crystal  symmetry  system  functional  remark  result  expt.
ScAlN2  P4/mmm  +1.6% biaxial strain in the (110) plane  WC  -  direction-averaged hole mass mh (harmonic mean) 0.278 mₑ  -
Hf3CN2  I4/mmm  -  MACE-MPA-0 (machine-learned potential)  without LO-TO splitting  highest Γ-point phonon frequency 513 cm⁻¹  -
Au6GaAlF12  R-3m  at 5 GPa  HSE06@PBE  -  calculated electronic band gap 1.2 eV  -
SnS  Imm2  -2.4% (010) biaxial strain  rev-vdW-DF2  -  atomic volume 24 Å^3/atom  unstrained SnS (Pnma): volume 24.19 Å³/atom (diffraction)